{"formula": "ordered InAs0.6Sb0.4", "sg": "R3m, #160", "xc": "DFT-PBEsol", "volume [Å³/atom]": 30.7}
{"formula": "V2CrTa3C6", "sg": "P-6", "xc": "PET-OMat-S (machine-learned potential)", "volume [Å³/atom]": 10.9}
{"formula": "NbMo", "sg": "Cmmm, #65", "xc": "DFT-PBE", "volume [Å³/atom]": 16.8}
{"formula": "alpha-Sn", "xc": "DFT-PBE", "volume [Å³/atom]": 36.8, "measured": "volume 34.19 Å³/atom (diffraction)"}
{"formula": "CoNiSi2", "sg": "Pmm2, #25", "xc": "DFT-PBEsol", "volume [Å³/atom]": 11.1}
{"formula": "Pd2PtNi12", "sg": "C2/m, #12", "xc": "EAM (force field)", "volume [Å³/atom]": 11.8}
{"formula": "FeSi-type RuSi", "sg": "P213", "xc": "DFT-PBE", "volume [Å³/atom]": 13.3}
{"formula": "Tl2SnCl6", "sg": "Fm-3m, #225", "xc": "DFT (LDA)", "volume [Å³/atom]": 24.1, "measured": "volume 27.53 Å³/atom (diffraction)"}